formula	space group	case	functional	remark	computed band gap [eV]	expt.
orthorhombic LiAg3La4	No. 25	-	vdW-DF-cx	-	0.00	-
orthorhombic Ag2LaSrSi2	No. 51	constrained to the SrLaZn2Si2 lattice	PBEsol	-	0.00	-
trigonal ZrTaCSn	No. 156	P3m1 configuration, 17% heteroatomic pairs	r2SCAN	-	0.00	-
tetragonal Cd2Co5Fe	No. 139	-	LDA	-	0.00	-
orthorhombic CoW5Ta6	No. 71	-	r2SCAN	-	0.00	-
tetragonal carbon ditelluride	No. 136	-	HSE06+D3	-	1.68	-
monoclinic ZnCdMg4S6	No. 10	pressure: 4 GPa	LDA	-	1.27	-
orthorhombic tin monosulfide	No. 44	-	LDA	-	0.00	SnS (α, herzenbergite): band gap = 1.1 eV (bulk)
tetragonal Ag3Pt4W	No. 139	-	HSE06	-	0.00	-
monoclinic GeSbTe3	No. 11	shear strain of +2.25% between the [010] and [100] directions	SCAN+rVV10	-	0.00	-
tetragonal Ga2CuPd4Mn	No. 123	-	r2SCAN	-	0.00	-
monoclinic Ge5S6	No. 12	-	PBEsol	-	0.00	-
cubic Rn	No. 229	-	DD-r2SCANH	-	8.27	-
trigonal In4SnSe7	No. 164	-	rev-vdW-DF2	-	0.00	-
CBrAs	R3m	-0.5% biaxial strain in the (0001) plane	TASK	-	3.93	-
cubic MoMnBa2O6	No. 225	pressure: 10 GPa	SCAN	-	0.00	-
orthorhombic Hg5MgS6	No. 21	-	PBEsol+D3	doubtful: the gap is so narrow that the bands may be crossed or inverted	0.11	-
tetragonal TiCdN2	No. 141	-	PBEsol	-	0.00	-
monoclinic arsenic monoselenide	No. 14	pressure: 4 GPa	HSE06+D3(BJ)	-	1.24	AsSe (amorphous) at ambient pressure: optical gap = 1.55 eV (298 K, photon energy where absorption coefficient is about 8 cm-1, optical transmission)
tetragonal CoNiSi	No. 129	constrained to the RuCoSi lattice	r2SCAN	-	0.00	-
rhombohedral Cd4MgSeTe4	No. 160	-	PBE0-1/3	-	2.51	-
monoclinic Nb2PdTe6	No. 12	ε_[010] = -1.5%, uniaxial	rVV10	-	0.00	-
D019 Co3Mo	-	+0.5% isotropic strain within the (0001) plane	PBEsol	-	0.00	-
C2Si3	Imma	at 1.5 GPa	HSE06	-	0.00	-
tetragonal PdTa	No. 129	ε_[100] = -2%, uniaxial	HSE06	-	0.00	-
trigonal GaBP2	No. 156	-	HSE06	-	0.94	-
monoclinic InSb3STe5	No. 8	-	DD-r2SCANH	-	0.54	-
tetragonal FeTa4P	No. 124	-1.2% isotropic strain within the (001) plane	vdW-DF-cx	-	0.00	-
PbGeSi4N8	I-4	+4.5% shear strain between [100] and [001]	mBJ	-	2.73	-
cubic FeCo2Si	No. 225	ε_[111] = +3%, uniaxial	MGGAC	-	0.00	-
tetragonal CuAuCo2N	No. 123	-	BEEF-vdW	not the ground state	0.00	-
orthorhombic barium dititanate	No. 62	-	mBEEF	-	3.29	BaTi2O5 (C2): optical gap = 3.4 eV (roughly, at an unstated temperature, from the optical absorption edge, on a single crystal)